Crystal, Symmetry, Case, Theory, Remark, ω_max(Γ) [cm⁻¹], experiment
silver telluride, P6₃/mmc, -, r2SCAN, without LO-TO splitting, 107, -
Ni₄GaAs₃, P6̄m2, -, PBEsol, without LO-TO splitting, 308, -
Ba₂ScFeO₆, Fm3̄m, -, HSE06, not the ground state; without LO-TO splitting, 703, -
N, P42/mnm, at 2 GPa, PBEsol+D3(BJ), without LO-TO splitting, 2443, N2 (Pa-3) at ambient pressure: highest zone-centre phonon = 2328 cm⁻¹ (Raman)
MoNi, P4/nmm, -, PBEsol, without LO-TO splitting, 235, -
Ge3C, R-3m, on the lattice of Si3C, PBEsol, without LO-TO splitting, 718, -
Cu2ZnGeTe4, I-4, -1.5% biaxial strain in the (001) plane, optPBE-vdW, without LO-TO splitting, 203, -
Al₅P₃Sb₂, R3m, -, r2SCAN, without LO-TO splitting, 450, -
MgY₂Au, P4/mmm, -, MACE-MPA-0 (machine-learned potential), without LO-TO splitting, 204, -
zinc oxide, F4̄3m, -2.4% uniaxial strain along [110], LDA, without LO-TO splitting, 420, "ZnO (P63mc): highest zone-centre phonon = 552 cm⁻¹ (the silent B1 mode, at 10 K, by inelastic neutron scattering, on a single crystal)"
SnGeSi, P3m1, -2% biaxial strain in the (0001) plane, SevenNet-l3i5 (machine-learned potential), without LO-TO splitting, 404, -
silver aluminum sulfide, P3m1, -1% biaxial strain in the (10-10) plane, PBEsol, without LO-TO splitting, 450, -
SrIrGe₂, R3̄m, "+2.25% biaxial strain in the (0001) plane, other dimensions held", HSE12s, without LO-TO splitting, 181, -
Hf6NiSb2, P-62m, on the lattice of Hf6NiGa2, PET-OMat-S (machine-learned potential), without LO-TO splitting, 224, -
BaCuAlSi₂, I4̄m2, +1.6% uniaxial strain along [001], SevenNet-l3i5 (machine-learned potential), without LO-TO splitting, 300, -
SrOs₂O₆, P3̄1m, "+1.5% biaxial strain in the (0001) plane, other dimensions held", LDA, without LO-TO splitting, 676, -
HfSn₂O₆, R3̄, at 2 GPa, r2SCAN+D3(BJ), without LO-TO splitting, 629, -
Sr2CaO3, P-3m1, "+1% biaxial strain in the (0001) plane, other dimensions held", r2SCAN, without LO-TO splitting, 466, -
Cs2SrZn2S4, C2/m, -, SevenNet-l3i5 (machine-learned potential), without LO-TO splitting, 300, -
carbon, R3̄m, +1.2% uniaxial strain along [0001], r2SCAN+rVV10, "doubtful: the k-mesh, or the interpolation on it, may be too coarse; without LO-TO splitting", 1613, "unstrained C (diamond, Fd-3m): highest zone-centre phonon = 1332 cm⁻¹ (single crystal, Raman)"
Ba₃CoO₆, C2/m, -, r2SCAN, without LO-TO splitting, 653, -
K₅CuO₂Te, P4/mmm, -, r2SCAN, without LO-TO splitting, 636, -
TaNbAsP, Pc, -, SevenNet-l3i5 (machine-learned potential), without LO-TO splitting, 355, -
Sn₃Ge₅, Cm, "+3% biaxial strain in the (001) plane, other dimensions held", PBEsol, without LO-TO splitting, 237, -